DFT results

TaZn₂ (P6₃/mmc) by DFT-r2SCAN → mean atomic volume 15 Å3/atom
AlZr₃N₂ (P6₃/mmc) by DFT-r2SCAN → mean atomic volume 15 Å3/atom
BaPbGeO4 (P212121) by DFT-HSE06 → mean atomic volume 18 Å3/atom
PZT 40/60 (Pmm2) by DFT-r2SCAN → mean atomic volume 14 Å3/atom
rhombohedral lanthanum aluminate by DFT-r2SCAN → mean atomic volume 11 Å3/atom [expt.: volume = 11.05 Å³/atom (diffraction)]
Ba3La4O9 (R3) by DFT-r2SCAN → mean atomic volume 20 Å3/atom
Y5Tl2Te2 (Cmce) by r2SCAN+rVV10 → mean atomic volume 28 Å3/atom
HoAlO3 (Pnma) by DFT-HSE06 → mean atomic volume 10 Å3/atom [expt.: volume = 10.16 Å³/atom (diffraction)]
Mg3In5 (Cmmm) by DFT-r2SCAN → mean atomic volume 23 Å3/atom
dihafnium silicide (I4/mcm) by r2SCAN+rVV10 → mean atomic volume 18 Å3/atom
Zr₃PtN (Cmcm) by DFT-r2SCAN → mean atomic volume 17 Å3/atom
Lu₁₇PdAl₆O₃₆ (P1) by DFT-r2SCAN → mean atomic volume 12 Å3/atom
SmPdGa (Pnma) by DFT-r2SCAN → mean atomic volume 20 Å3/atom
PbBi3S6 (Cmc21) by r2SCAN+rVV10 → mean atomic volume 26 Å3/atom
VNi (P4/mmm) by DFT-r2SCAN → mean atomic volume 12 Å3/atom
HoFeAl (Amm2) by DFT-r2SCAN → mean atomic volume 18 Å3/atom
Ti12Sn3SiO32 (C2) by r2SCANh → mean atomic volume 10 Å3/atom
Nb₁₅PtC₈ (Cm) by DFT-r2SCAN → mean atomic volume 14 Å3/atom
Zr₃Cu₄Ge₂ (P6̄2m) by r2SCAN+rVV10 → mean atomic volume 16 Å3/atom
Ag₁₆ScGa₇B₈S₃₂ (I4̄) by r2SCANh → mean atomic volume 19 Å3/atom
LaGaSe2 (Pm) by DFT-r2SCAN → mean atomic volume 25 Å3/atom
Mn₂Ga₂Si (P3̄m1) by DFT-r2SCAN → mean atomic volume 14 Å3/atom
Li2CoTi4O4(PO4)4 (P1) by r2SCAN+U → mean atomic volume 11 Å3/atom
La7LuTa8O8N16 (Cm) by DFT-HSE06 → mean atomic volume 13 Å3/atom
Ge₃As₂Te₆ (R3̄m) by rev-vdW-DF2 → mean atomic volume 27 Å3/atom
smirnite (Bi₂O₂(TeO₃)) by DFT-r2SCAN → mean atomic volume 17 Å3/atom [expt.: volume = 16.48 Å³/atom (diffraction)]
Sc₈Ti₉TaB₃₆ (R3̄m) by DFT-r2SCAN → mean atomic volume 9 Å3/atom
Y₂Pt₅Ge₃ (Ibam) by DFT-r2SCAN → mean atomic volume 18 Å3/atom
TiMnFe₄ (F4̄3m) by DFT-r2SCAN → mean atomic volume 13 Å3/atom
CdI2-type iridium ditelluride by vdW-DF-cx → mean atomic volume 24 Å3/atom [expt.: IrTe2 (C2): volume = 23.77 Å³/atom (100 K, diffraction)]
Gd₅Bi₃ (P6₃/mcm) by r2SCAN+rVV10 → mean atomic volume 30 Å3/atom
GdNi₂Ga (Pmma) by DFT-r2SCAN → mean atomic volume 16 Å3/atom